Compound	Space group	System	lab value	Theory	Remark	Result
rhombohedral SiC4	R3m, #160	boron at the carbon position (site 8 of 8), 1/32 substitution	-	PBEsol	doubtful: it includes the strain energy of another functional's geometry	substitution energy E_sub 2.13 eV
Al2PAs	R3m	(11-20) surface, 9.9 Å film	-	WC	-	IP 5.60 eV
Cu2ZnSnS4	I-42m	Al substituting for Sn, 1 in 4	-	PBEsol+D3	doubtful: it includes the strain energy of another functional's geometry	substitution energy E_sub -1.55 eV
t-ZrO2(100) surface	-	9.1 Å thick film	-	revPBE	-	IP 4.92 eV
thiospinel CuTi2S4	Fd-3m	Cl substituting for S, 12.5% Cl	-	PBE	-	lattice constant a 10.07 Å; average distance from the impurity site to the 4 nearest atoms 2.582 Å; ΔV/V (per-atom volumes) 1.462 %
VCr2SeSTe4	-	sheet	-	PBEsol	doubtful	lattice constant a 3.380 Å; lattice parameter b 18.05 Å; height difference Δz between the highest and lowest atoms 3.781 Å
orthorhombic TiPdSi2(100) surface	Pmn21, #31	3.9 Å thick film	-	PBEsol	-	surface energy 1.48 J m-2
rhombohedral GePbCSn	R3m, #160	gallium at the germanium position, 14.3% Ga doping	-	rev-vdW-DF2	-	lattice constant a 4.037 Å; c lattice constant 20.55 Å; average distance from the impurity site to the 4 nearest atoms 2.629 Å; ΔV/V (per-atom volumes) -0.324 %
rhombohedral Si2CGe(11-20) surface	R3m, #160	6.9 Å thick film	-	revPBE	doubtful: it includes the strain energy of another functional's geometry	surface energy 0.43 J m-2
orthorhombic Ga2AlAsSb2(100) surface	Imm2, #44	8.6 Å thick film	-	WC	doubtful: it includes the strain energy of another functional's geometry	surface energy 0.62 J m-2
HfSnS2Se2	Pm	sheet, 1 layer	-	PET-OMat-S+D3(BJ) (machine-learned potential)	-	energy of cleavage 0.34 J m-2
ilmenite-type NaNbO3	R-3, #148	-	volume = 12.83 Å³/atom (diffraction)	PBE	-	average volume per atom 13.3 A^3/atom